Computed values

Task: estimate the HISS result for the barium silver copper phosphide Ba2AgCuP2 in P-6m2 (remark: doubtful).
Answer: computed band gap E_g 0.65 eV

Task: estimate the PET-MAD-S 1.6 (machine-learned potential) result for Cd3ZnS2Te2 in P3m1.
Answer: C44 12.76 GPa, ν_H 0.347, longitudinal sound velocity v_l (polycrystalline) 3.688 km s⁻¹, polycrystalline shear wave velocity 1.784 km s⁻¹ and Θ_D (elastic) 195.6 K

Task: estimate the r2SCAN meta-GGA result for diamond cubic Sn (+1.2% (001) biaxial strain).
Answer: mean atomic volume 35.9 Å³ per atom
Experiment gives unstrained Sn (Fd-3m) a volume of 34.19 Å³/atom (diffraction).

Q: What does DFT-LDA give for Bi2As2STe5 in R3m?
A: The electron effective mass is 0.11 mₑ.

Task: estimate the MS1 result for MnFe2Si3 in Cmmm.
Answer: magnetization M 0.81 μB per atom

Task: estimate the HSE06 hybrid DFT result for Ba6NaCd2In3 in Immm (-1% biaxial strain in the (010) plane).
Answer: mean atomic volume 39.5 Å³ per atom

Q: What does r2SCAN meta-GGA give for Ba4Bi3O10Sb in P1?
A: The harmonic mean of the directional hole effective masses is 1.769 mₑ, the highest zone-center phonon frequency of the computed cell is 644.6 1/cm and the mixing enthalpy with respect to P21/c Ba2Bi2O5 and P21/c Ba2Sb2O5 is -6.649 meV/atom.

Task: estimate the r2SCAN meta-GGA result for BaCaAuGa in R3m (on the lattice of BaCaIrGa).
Answer: phonon-limited in-plane resistivity ρ_ab at room temperature 109.9 μΩ·cm, phonon-limited resistivity along the c axis at room temperature 189.4 μΩ·cm, λ_ep 0.794 and mean free path of electrons at room temperature 2.219 nm

Task: estimate the r2SCAN meta-GGA result for the magnesium cadmium telluride MgCd5Te6 in R3.
Answer: mean atomic volume 35.0 Å³ per atom

Q: What does r2SCAN-L give for the barium strontium tungsten oxide BaSrW2O8 in I-4?
A: The formation energy is -2.80 eV/atom.

Task: estimate the SOGGA11 result for Mg2SeTe in R-3m.
Answer: mean atomic volume 23.1 Å³ per atom

Q: What does DFT (PBEsol) give for AgAlTe2 in I-42d (+1.6% uniaxial strain along [110]) (remark: without LO-TO splitting)?
A: The top zone-centre optical mode is 309 1/cm.

Task: estimate the r2SCAN+SOC result for the copper nickel oxide CuNiO2 in C2/m (+1% (001) biaxial strain) (remark: doubtful).
Answer: magnetization M 0.25 μB per atom

Q: What does r2SCAN+D3(BJ) give for alpha-AuF6O2 (at 2 GPa)?
A: The mean atomic volume is 12.1 Å³ per atom.
As measured, AuF6O2 (P-1) at ambient pressure has a volume of 13.27 Å³/atom (diffraction).

Q: What does r2SCAN meta-GGA give for intermetallic Hf2WAl3 in R-3m (+3% strain applied along the [0001] axis) (remark: without LO-TO splitting)?
A: The top zone-centre optical mode is 501 1/cm.

Q: What does r2SCAN meta-GGA give for the gold nickel silicide AuNi2Si in I4/mcm?
A: The intrinsic resistivity at 300 K is 18.7 μΩ·cm.